HSE06 run on Ni2B (I4/mcm, #140) (remark: without LO-TO splitting) finished: maximum zone-center phonon frequency (no LO-TO splitting) = 459 cm^-1
PET-OMat-S (machine-learned potential) run on NaLi2SbBr6 (R-3) finished: C44 = 4.15 GPa, Poisson's ratio from the Hill-averaged bulk and shear moduli = 0.277, longitudinal sound velocity vl (polycrystalline) = 2.456 km s⁻¹, speed of sound (shear waves, polycrystal) = 1.364 km s⁻¹, ΘD (elastic) = 145.6 K
PBEsol run on InAg (P63/mmc, #194) finished: formation energy from the elements = 0.0 eV/atom
r²SCAN+rVV10 run on SnZnSe2 (P63mc, #186) finished: formation energy from the elements = -0.5 eV/atom
HSE06 run on NbCdGa2 (P4/mmm, #123) finished: volume per atom = 17 Å3/atom
HSE06 run on CdHg2ZnS3Se (Pm, #6) finished: calculated bandgap = 1.1 eV
r²SCAN run on Ca2Sn2AsP (P4mm, #99) finished: lattice constant a = 4.218 Å, cell parameter along the c axis = 8.912 Å, calculated density = 4.434 g/cm3, average nearest-neighbor distance ⟨dNN⟩ = 2.652 Å
HSE12s run on La3YLu2Se3S3 (Cm, #8) finished: volume per atom = 24 Å3/atom
r²SCAN+SOC run on RuPb2 (I4/mcm, #140) finished: electronic DOS in a window of about ±0.4 eV centered on the Fermi energy = 0.834 states/eV per atom
HSE12s run on ZrPb (Cmcm, #63) finished: electronic DOS in a window of about ±0.2 eV centered on the Fermi energy = 0.434 states/eV per atom
PBEsol run on NaBiSe2 (R3m, #160) finished: ΘD (elastic) = 186.6 K
PBEsol run on Al4BiAsSb2 (R3m, #160) finished: frequency of the lowest Γ-point optical mode (negative values denote imaginary frequencies) = 33.19 cm^-1
PBEsol run on InSb2Te (P-1), -1% biaxial strain in the (010) plane finished: volume per atom = 29 Å3/atom
HSE06 run on CaZr2TeO8 (Cmmm, #65) finished: volume per atom = 13 Å3/atom
PBEsol run on Sn6SiO8 (F-43m, #216), external pressure of 2.5 GPa finished: volume per atom = 17 Å3/atom [experiment: Sn6SiO8 (P63mc) at ambient pressure: volume 18.77 Å³/atom (diffraction)]
MACE-MPA-0 (machine-learned potential) run on FePtNi (I4mm, #107) finished: frequency of the lowest Γ-point optical mode (negative values denote imaginary frequencies) = 114.8 cm^-1
r²SCAN run on Nb2Ni2GeSi (P4mm, #99) finished: formation energy from the elements = -0.6 eV/atom
r²SCAN run on Zn2SSe (P3m1, #156), [0001] axis strained uniaxially by +0.75% finished: volume per atom = 21 Å3/atom
HSE06 run on SrTa2SO5 (Cm, #8) finished: volume per atom = 16 Å3/atom
PBEsol run on PdCu5 (Cmmm, #65) finished: formation energy from the elements = -0.1 eV/atom
evGW0@r²SCAN run on K2AgRhH6 (P-3m1, #164) finished: calculated bandgap = 4.4 eV
TM run on Zr2N2O (I4/mmm, #139) finished: volume per atom = 18 Å3/atom
r²SCAN run on A15 Ta3Pt finished: bulk modulus B = 241 GPa
HSE06 run on MgCd2Hg2Te5 (Imm2) finished: calculated smallest valence-to-conduction band gap at the same k-point = 1.082 eV
r²SCAN run on PbGe (Cm), on the lattice of SnGe finished: electronic DOS in a window of about ±0.2 eV centered on the Fermi energy = 0.282 states/eV per atom
r²SCAN run on CsRbZn2P2 (P-3m1, #164) finished: formation energy from the elements = -0.5 eV/atom
PET-MAD-S 1.6 (machine-learned potential) run on Ba2Cl5 (Ibam, #72) (remark: without LO-TO splitting) finished: maximum zone-center phonon frequency (no LO-TO splitting) = 236 cm^-1
HSE06 run on Ba2SrIn2AsP3 (Cm, #8) finished: calculated density = 4.882 g/cm3, average nearest-neighbor distance ⟨dNN⟩ = 2.790 Å, lattice constant a = 16.47 Å, cell length b = 4.267 Å, cell parameter along the c axis = 7.780 Å, β (conventional cell) = 109.0 degrees
HSE06 run on K4AuBr2Cl (P2/m, #10), same cell size and shape as Rb4AuBr2Cl finished: calculated smallest valence-to-conduction band gap at the same k-point = 3.772 eV
rev-vdW-DF2 run on Ti2InN MAX phase finished: electronic DOS in a window of about ±0.2 eV centered on the Fermi energy = 0.585 states/eV per atom
r²SCAN run on Ag3In2GaTe6 (C2, #5) finished: lattice constant a = 14.57 Å, cell length b = 6.330 Å, cell parameter along the c axis = 9.123 Å, calculated density = 5.842 g/cm3, average nearest-neighbor distance ⟨dNN⟩ = 2.735 Å, β (conventional cell) = 110.3 degrees
PBEsol run on ScZr2Ge6 (P6/mmm, #191) finished: volume per atom = 19 Å3/atom